- Mg₄Co₂NiZn [R3̄m]: optB88-vdW+SOC density of states within about 0.2 eV of the Fermi energy 0.654 states/eV per atom, maximum atom-resolved spin moment 0.608 Bohr magnetons, maximum on-site orbital magnetic moment (absolute value) 0.062 Bohr magnetons
- Ni₆NAsBi₂ [Fm3̄m]: PBEsol V/N 14.3 A^3/atom
- CH₄N₂S [P2₁2₁2]: HSE06+BSE Eb (lowest direct exciton) 2.048 eV, energy of the first bright exciton 3.819 eV, refractive index n at 589 nm with electron-hole interaction 1.966
- Sb₄GaAs₅ [I4̄]: PET-OMat-S (machine-learned potential) elastic stiffness coefficient c11 17.27 GPa, elastic stiffness coefficient c12 52.71 GPa, elastic stiffness coefficient c13 24.10 GPa, elastic stiffness coefficient c33 68.20 GPa, elastic stiffness coefficient c44 11.55 GPa
- VCoGe [F4̄3m]: AM05 electron band mass 0.38 mₑ
- CoPt₂Ni₉ [P4/mmm], +1.6% strain applied along the [100] axis: EAM (force field) strain energy 1.077 meV atom⁻¹, axial stress under uniaxial loading (tensile positive) 1.951 GPa
- β-Co, -2% strain applied along the [001] axis: r²SCAN net magnetic moment μ 1.86 μ_B/atom; vs lab value: unstrained Co (fcc, Fm-3m): saturation moment per atom 1.753 μB (0 K)
- CsMnF₆ [R3̄m], keeping the CsReF₆ lattice: r²SCAN (remark: doubtful: the average over energy may be far from the value at the Fermi level itself, and can even change the other way) density of states within about 0.2 eV of the Fermi energy 0.787 states/eV per atom
- Ta3Y2S6 [R32], on the lattice of Ta3In2S6: AM05 density of states within about 0.4 eV of the Fermi energy 0.564 states/eV per atom
- Ti6O [P-31c]: r²SCAN V/N 15.3 A^3/atom; vs lab value: volume 15.49 Å³/atom (diffraction)
- Ca₂N₂I [C2/c]: mBEEF (remark: doubtful: it includes the strain energy of another functional's geometry) formation energy -1.03 eV per atom
- CsSrCO3F [P-6m2], -1% biaxial strain in the (11-20) plane: PET-OMat-S (machine-learned potential) V/N 18.0 A^3/atom
- HfMnGa [I4mm]: WC (remark: doubtful: it includes the strain energy of another functional's geometry) formation energy -0.23 eV per atom
- CaBi₂TiO₆ [R3], 16 GPa: WC calculated Eg 2.70 eV
- BaAs [P6̄m2], keeping the BaSb lattice: HSE06 calculated smallest direct gap 1.065 eV
- KBi₂NbSe₆ [C2/m]: PBEsol formation energy -0.53 eV per atom
- GeSnO₃ [R3m]: MACE-MPA-0 (machine-learned potential) elastic stiffness coefficient c44 28.86 GPa, VRH Poisson's ratio 0.309, longitudinal sound speed in the polycrystalline material 5.072 km/s, vt (polycrystal) 2.664 km/s, Debye temperature from elastic constants 364.7 K
- Y₂PdAu₃Ga₄ [P4̄m2]: r2SCAN+rVV10 formation energy -0.72 eV per atom
- MoRh₄ [I4/mmm]: r2SCAN+SOC (remark: doubtful) density of states within about 0.2 eV of the Fermi energy 1.065 states/eV per atom
- BaCa₃Sn₂Sb₄ [C2], 1 GPa: r²SCAN a 8.628 Å, lattice parameter b 9.323 Å, length of lattice vector c 8.613 Å, density 5.317 g/cm^3, ⟨dNN⟩ 3.160 Å, minimum first-shell distance around Ca 3.271 Å
- Cu2In3Au2 [C2/m]: PBEsol formation energy -0.04 eV per atom
- CaF2 [Fm-3m], -0.5% uniaxial strain along [111]: PBEsol V/N 13.3 A^3/atom; vs lab value: unstrained CaF2 (Fm-3m): volume 13.59 Å³/atom (diffraction)
- AuAgPd₆In₄ [P3m1]: mBEEF V/N 16.9 A^3/atom
- V2Ni12Si7 [P-3]: HSE06 (remark: doubtful: it includes the strain energy of another functional's geometry) formation energy -0.57 eV per atom
- ZrTaCSn [P3̄m1]: BLYP calculated Eg 0.00 eV
- IrPt₄Ag₃ [P3m1]: PBEsol V/N 15.4 A^3/atom
- γ-MgH₂, -1.6% strain applied along the [010] axis: HSE06 calculated Eg 4.65 eV
- MnTi₂Se₄ [C2/m], moments aligned in the same direction: AM05 maximum atom-resolved spin moment 3.573 Bohr magnetons
- AgAlS₂ [P4₂/m]: HSE06 elastic stiffness coefficient c33 55.01 GPa, elastic stiffness coefficient c44 2.13 GPa, VRH Poisson's ratio 0.204, longitudinal sound speed in the polycrystalline material 2.192 km/s, vt (polycrystal) 1.337 km/s, Debye temperature from elastic constants 140.7 K
- TaCrAl6 [P4/mmm]: r²SCAN (remark: doubtful) elastic stiffness coefficient c44 109.7 GPa, μ_orb of the most magnetic element 0.012 Bohr magnetons, VRH Poisson's ratio 0.166, longitudinal sound speed in the polycrystalline material 6.942 km/s, vt (polycrystal) 4.393 km/s, Debye temperature from elastic constants 582.0 K
- C₁₈H₁₀Cl₂ [P1̄], 6 GPa: LDA (remark: doubtful) electron band mass 3.75 mₑ
- Al₄CO₄ [Cmc2₁]: r²SCAN calculated smallest direct gap 4.500 eV